Calculated properties

Ac2HfN2S2 (space group I4/mmm) by HSE06 -> average volume per atom 20 Å3/atom
HfZrTi2S4Se4 (space group C2/m), at 1 GPa by HISS -> calculated lowest direct bandgap 0.750 eV
nickel digermanide (space group Cmce, #64), +0.75% shear strain between [100] and [010] by PBEsol -> DOS within ~0.4 eV of E_F 0.369 states/eV per atom, E_strain 0.087 meV/atom, shear component of the stress tensor 0.280 GPa
BaInAlO4 (space group I4mm) by r2SCAN -> lowest optical-branch frequency at the BZ center (negative for an imaginary mode) -113.9 cm⁻¹
SrPdBr6 (strontium palladium bromide) (space group R-3, #148) by LDA -> average volume per atom 28 Å3/atom
Pt2PdNi4 intermetallic (space group R3m, #160), spins ferromagnetic by PBEsol -> average volume per atom 13 Å3/atom
PuPt intermetallic (space group Cmcm, #63) by HLE17 -> DOS within ~0.2 eV of E_F 1.819 states/eV per atom, Fermi velocity averaged over the Fermi surface 1.156 10⁵ m/s, spin polarization ratio near the Fermi energy 93.88 %, largest on-site spin moment 5.686 μB
ordered Si0.5Ge0.5 (space group I-4, #82), on the lattice of SiSn by PBEsol -> elastic stiffness constant C44 42.31 GPa, ν_H -0.030, polycrystalline P-wave velocity 4.900 km/s, v_t (polycrystal) 3.516 km/s, Debye temperature from elastic constants 379.7 K
φ-AgIn2 by HISS -> average volume per atom 22 Å3/atom; vs lab value: volume = 22.17 Å³/atom (diffraction)
BaFePtO6 (barium iron platinum oxide) (space group P-31c, #163), no spin by r2SCAN -> average volume per atom 14 Å3/atom
Hf2ZrGeO8 (space group Cmmm, #65) by evGW0@PBEsol -> calculated lowest direct bandgap 4.400 eV
LuMgF5 (space group C2/c) by PET-OMat-S (machine-learned potential) -> lowest optical-branch frequency at the BZ center (negative for an imaginary mode) 35.45 cm⁻¹